{"compound": "CuMnCeGe₂", "space_group": "I4̄m2", "method": "MS-PBEl", "volume per atom [Å3/atom]": 17.8}
{"compound": "orthorhombic-I HfO₂", "system": "-1% [100] uniaxial strain", "method": "PBEsol", "volume per atom [Å3/atom]": 10.8, "experiment": "unstrained HfO2 (Pbca): volume 11.04 Å³/atom (diffraction)"}
{"compound": "Ba3SrGe2O8", "space_group": "Amm2", "method": "PBEsol", "volume per atom [Å3/atom]": 14.2}
{"compound": "NiCoP", "space_group": "P4/nmm", "system": "-3% (100) biaxial strain", "method": "WC", "volume per atom [Å3/atom]": 10.4}
{"compound": "C₂H₇NS", "space_group": "Cc", "system": "at 1.5 GPa", "method": "HSE06+D3", "volume per atom [Å3/atom]": 8.7, "experiment": "C2H7NS (Cc) at ambient pressure: volume 9.54 Å³/atom (193 K, diffraction)"}
{"compound": "ordered Si₀.₅Ge₀.₃₇₅Sn₀.₁₂₅", "space_group": "Pmm2", "system": "+1.5% (010) biaxial strain", "method": "GFN1-xTB (tight binding)", "volume per atom [Å3/atom]": 24.4}
{"compound": "Zr₂LaNaO₆", "space_group": "P4/mmm", "method": "r²SCAN", "volume per atom [Å3/atom]": 13.9}
{"compound": "CuNb₃", "space_group": "Cmmm", "method": "AM05", "volume per atom [Å3/atom]": 16.2}
{"compound": "MgYAu2", "space_group": "P63/mmc", "method": "r²SCAN", "volume per atom [Å3/atom]": 21.1}
{"compound": "PdCoO₃", "space_group": "R3", "system": "R3-ordered, unlike-pair fraction 62%", "method": "MACE-MPA-0 (machine-learned potential)", "volume per atom [Å3/atom]": 10.9}
{"compound": "In₆AuNiCoPd", "space_group": "Pm", "method": "PET-OMat-S (machine-learned potential)", "volume per atom [Å3/atom]": 20.0}
{"compound": "2H-TaS2", "space_group": "P63/mmc", "system": "+2.4% uniaxial strain along [1-100]", "method": "r2SCAN+D3(BJ)", "volume per atom [Å3/atom]": 19.5, "experiment": "unstrained TaS2 (P63/mmc): volume 19.18 Å³/atom (diffraction)"}
{"compound": "Rh₄Cr", "space_group": "I4/m", "system": "-1% (001) biaxial strain", "method": "r²SCAN", "volume per atom [Å3/atom]": 13.5}
{"compound": "Ti5Al", "space_group": "Cmmm", "system": "+0.8% biaxial strain in the (001) plane", "method": "r²SCAN", "volume per atom [Å3/atom]": 17.0}
{"compound": "Al₃Pd₂Y", "space_group": "P6/mmm", "method": "PBEsol", "volume per atom [Å3/atom]": 17.2}
{"compound": "Fe4Ti3Si", "space_group": "Im-3m", "method": "r²SCAN", "volume per atom [Å3/atom]": 12.0}
{"compound": "Cu₂GeTe₃", "space_group": "Imm2", "system": "+0.5% [001] uniaxial strain", "method": "r²SCAN", "volume per atom [Å3/atom]": 26.8}
{"compound": "GaIrCaSrO₆", "space_group": "Cm", "system": "-1% [001] uniaxial strain", "method": "r²SCAN", "volume per atom [Å3/atom]": 11.7}
{"compound": "NiCuTi₄", "space_group": "P4/mmm", "method": "EAM (force field)", "remark": "doubtful: it relaxed to a cell whose proportions differ from the given one's by over 8%", "volume per atom [Å3/atom]": 15.5}
{"compound": "Gd₃MgO", "space_group": "R3̄m", "method": "r²SCAN", "volume per atom [Å3/atom]": 23.3}
{"compound": "C₁₅H₇Cl₂N₄O₂", "space_group": "P2₁/c", "system": "at 2 GPa", "method": "HSE06+D3(BJ)", "remark": "doubtful: the cell isn't fully relaxed", "volume per atom [Å3/atom]": 10.4, "experiment": "C15H7Cl2N4O2 (P21/c) at ambient pressure: volume 11.85 Å³/atom (293 K, diffraction)"}
{"compound": "C₆H₆In₂F₂O₄", "space_group": "P1̄", "system": "at 0.5 GPa", "method": "rVV10", "volume per atom [Å3/atom]": 10.7}
{"compound": "AuCu2Ag", "space_group": "I-4m2", "method": "BEEF-vdW", "volume per atom [Å3/atom]": 15.6}
{"compound": "VKSe₂O₈", "space_group": "C2/m", "method": "r²SCAN", "volume per atom [Å3/atom]": 15.0}